Calculated properties

Ba2Zn6Sn3 in P31m was studied in r2SCAN, where its a equals 8.239 Å and its c-axis length equals 4.602 Å.
Within r2SCAN, Cd-site Ag (site 1 of 3) in magnesium cadmium zinc sulfide (Mg2Cd3ZnS6) in P3m1, #156 (site fraction 1/12) is found to have an a of 4.036 Å, a c-axis length of 19.91 Å, a doped-site bond distance d_avg, averaged over the 4 nearest neighbours of 2.509 Å and a relative change in mean atomic volume of -0.397 %.
Within r2SCAN, La2Pd4As3P in P-4m2 is found to have an a of 4.453 Å and a c-axis length of 9.741 Å.
La2Pt8P in Cm was studied in r2SCAN, where its a equals 5.441 Å, its lattice parameter b equals 17.59 Å and its c-axis length equals 4.279 Å.
Sb-site Bi in yttrium gallium antimonide (YGa2Sb) in P4/mmm, #123 (site fraction 1/8) was studied in r2SCAN, where its a equals 4.521 Å, its c-axis length equals 4.323 Å, its doped-site bond distance d_avg, averaged over the 12 nearest neighbours equals 3.188 Å and its relative change in mean atomic volume equals 0.623 %.
Al-site Si in titanium aluminum nitride (Ti2AlN) in P63/mmc, #194 (site fraction 1/8) was studied in r2SCAN, where its a equals 2.974 Å, its c-axis length equals 13.52 Å, its doped-site bond distance d_avg, averaged over the 12 nearest neighbours equals 2.868 Å and its relative change in mean atomic volume equals -0.958 %.
AuSb in R-3m was studied in r2SCAN, where its a equals 4.118 Å, its c-axis length equals 19.21 Å, its density equals 11.26 g/cm³, its mean NN distance equals 2.746 Å and its shortest interatomic distance equals 2.746 Å.
Ta-site Nb in 1:2 ordered perovskite Ta2MgBa3O9 (site fraction 1/6) was studied in r2SCAN, where its a equals 5.782 Å, its c-axis length equals 7.103 Å, its doped-site bond distance d_avg, averaged over the 6 nearest neighbours equals 2.014 Å and its relative change in mean atomic volume equals 0.032 %.
Within PBEsol, Ge substituting for Sb in Sb2VO5 in P-1 (1 in 8) is found to have an a of 4.812 Å, a lattice parameter b of 5.354 Å, a c-axis length of 9.152 Å, a doped-site bond distance d_avg, averaged over the 3 nearest neighbours of 1.984 Å and a relative change in mean atomic volume of -0.561 %.
Hg8Cd2S5Se5 in P1, #1 was studied in r2SCAN, where its a equals 4.284 Å, its lattice parameter b equals 8.582 Å and its c-axis length equals 15.34 Å.
Within r2SCAN, CaRhF6 in R-3 is found to have an a of 5.246 Å and a c-axis length of 14.64 Å.
Ga4PAs2Sb in P3m1 was studied in r2SCAN, where its a equals 4.040 Å and its c-axis length equals 26.67 Å.
sodium silver copper phosphide (Na4AgCuP2) in C2/m, #12 was studied in r2SCAN, where its a equals 7.037 Å, its lattice parameter b equals 8.611 Å and its c-axis length equals 5.367 Å.
Ag-site Cu (4-fold site) in calcium silver fluoride (CaAg5F8) in I-4, #82 (site fraction 1/10) was studied in PBEsol, where its a equals 6.836 Å, its c-axis length equals 8.010 Å, its doped-site bond distance d_avg, averaged over the 4 nearest neighbours equals 1.910 Å and its relative change in mean atomic volume equals -4.776 %.
Within r2SCAN, SrPt3 intermetallic in C2/m, #12 is found to have an a of 9.499 Å, a lattice parameter b of 5.485 Å and a c-axis length of 9.425 Å.
Within r²SCAN+D3(BJ), Ta-site Hf (10-fold site) in tantalum sulfide (Ta3S2) in I4/mmm, #139 (site fraction 1/15) is found to have an a of 3.315 Å, a c-axis length of 14.92 Å, a doped-site bond distance d_avg, averaged over the 10 nearest neighbours of 2.863 Å and a relative change in mean atomic volume of -3.285 %.
Within r2SCAN, Ge-site As in Ti3Zr3Ge2Si in P31m, #157 (site fraction 1/12) is found to have an a of 7.036 Å, a c-axis length of 3.761 Å, a doped-site bond distance d_avg, averaged over the 9 nearest neighbours of 2.807 Å and a relative change in mean atomic volume of -0.144 %.
Within r2SCAN, Ge-site As in yttrium zirconium germanide (YZrGe) in I4/mmm, #139 (site fraction 1/10) is found to have an a of 4.144 Å, a c-axis length of 15.98 Å, a doped-site bond distance d_avg, averaged over the 9 nearest neighbours of 2.995 Å and a relative change in mean atomic volume of -0.344 %.
Within r2SCAN, In4NP3 in Amm2, #38 is found to have an a of 4.011 Å, a lattice parameter b of 8.062 Å and a c-axis length of 11.36 Å.
Experimentally, Ni3Mn (Pm-3m) has a = 3.58 Å (cP4). L12 Ni3Mn in Pm-3m, #221 was studied in r2SCAN, where its a equals 3.550 Å, its density equals 8.572 g/cm³, its mean NN distance equals 2.510 Å and its avg. distance from Mn to its 12 NNs equals 2.510 Å.
Within r2SCAN, Sn substituting for Au in L12 AuCu3 in Pm-3m (1 in 8) is found to have an a of 3.747 Å, a doped-site bond distance d_avg, averaged over the 12 nearest neighbours of 2.675 Å and a relative change in mean atomic volume of 1.133 %.
MoIrCo2 intermetallic in P4/mmm, #123 was studied in r2SCAN, where its a equals 3.707 Å and its c-axis length equals 3.645 Å.
When Y5Al3C4 (P4/mbm) is measured, a = 10.844, c = 3.523 Å (single crystal, single-crystal diffraction). Within r2SCAN, yttrium aluminum carbide (Y5Al3C4) in P4/mbm, #127 is found to have an a of 10.90 Å and a c-axis length of 3.517 Å.
Au-site Cd in Y3Au2Al3 intermetallic in P31m, #157 (site fraction 1/6) was studied in r2SCAN, where its a equals 7.146 Å, its c-axis length equals 4.102 Å, its doped-site bond distance d_avg, averaged over the 9 nearest neighbours equals 3.004 Å and its relative change in mean atomic volume equals 1.122 %.